Calculations on BaCaAuBi in F-43m with r2SCAN+rVV10 yield a band gap pressure coefficient of -29.2 meV/GPa, a calculated change in band gap per unit volumetric strain of 1.18 eV, a calculated slope of the minimum direct gap vs. ln(V/V0) of 0.87 eV and a bulk modulus B of 40.3 GPa.
Calculations on Ca8IrPt2 in Cm with r²SCAN yield a heat of formation of -0.51 eV atom⁻¹.
Calculations on AgBi3O4Cl2 in Amm2 with r2SCAN shifted to the HSE06 gap yield a static refractive index n(0) of 2.22, a high-frequency relative permittivity of 4.93, an index of refraction at 589 nm of 2.30, a birefringence in the long-wavelength limit of 0.100, a refractive-index anisotropy at 589 nm of 0.110 and a Vd of 22.
Calculations on SbSBr in Pnma with GW (G₀W₀@r2SCAN) yield a calculated band-gap energy of 2.65 eV. Experiment gives it a band gap of 2.2 eV.